Simulation summary

PET-OMat-S+D3(BJ) (machine-learned potential) predicts that SrMg2Sb2 (space group P-3m1) has a mean atomic volume of 29.4 Å³/atom. Measurements on it find a volume of 29.96 Å³/atom (diffraction).
r²SCAN gives layered alpha-AlLiO2 (+0.8% biaxial strain in the (11-20) plane) a mean atomic volume of 8.1 Å³/atom. Experiment gives unstrained AlLiO2 (P41212) a volume of 10.43 Å³/atom (345 K, diffraction).